Simulation summary

Na3Ir4Sb4 (I-43m, No. 217)
functional: DFT (PBE)
theoretical density: 8.51 g/cc
formation energy ΔEcp relative to the most competing phases: 66 meV atom⁻¹
atomisation energy per atom: 4.18 eV atom⁻¹
electronic density of states at the Fermi level N(EF): 0.38 per eV per atom

LiAgTe (Pnma)
functional: r2SCAN meta-GGA
magnetization M: 0.00 μB per atom

KBa6Rh2As (P-3m1, No. 164)
functional: r2SCAN meta-GGA
V/N: 49.5 Å³/atom

CuGaCl4 (P-42c, No. 112)
functional: optB86b-vdW
ΔEf: -1.06 eV atom⁻¹

Na2CeSe3 (Cmmm, No. 65)
functional: HSE06 hybrid DFT
computed VBM–CBM gap: 1.50 eV

AgCrSe2 (R3m, No. 160)
functional: HSE06 hybrid DFT
computed smallest direct band-gap energy Eg,dir: 1.93 eV
experiment: AgCrSe2 (R3m): smallest direct gap = 0.84 eV (film, 100 nm, optical absorption edge)

LiCdVO4 (I-4, No. 82)
functional: r2SCAN meta-GGA
V/N: 13.6 Å³/atom

AlPS4 (P-42c, No. 112)
functional: r2SCAN+rVV10
V/N: 24.1 Å³/atom
experiment: AlPS4 (P222): volume = 23.99 Å³/atom (diffraction)

CsBe4(BO3)3 (Pnma)
functional: r2SCAN meta-GGA
ΔEf: -2.78 eV atom⁻¹

cubic antiperovskite Sr3SbN
functional: HSE06 hybrid DFT
computed VBM–CBM gap: 0.96 eV
experiment: optical gap = 1.15 eV (at an unstated temperature, by diffuse reflectance, on a powder)

C2H12B10 (C2/m, No. 12)
functional: r2SCAN+rVV10
theoretical density: 1.09 g/cc
formation energy ΔEcp relative to the most competing phases: -22 meV atom⁻¹
atomisation energy per atom: 4.60 eV atom⁻¹

Ca2Pt2In (C2/c, No. 15)
functional: r2SCAN meta-GGA
solar absorptivity of a planar surface: 43 %
localised surface plasmon Q factor (−ε1/ε2) for 532 nm light: 0.22
reflectance at 532 nm: 53 %
luminous transmittance in daylight (10 nm film): 30 %
polarization contrast in reflectance at 532 nm: 8 points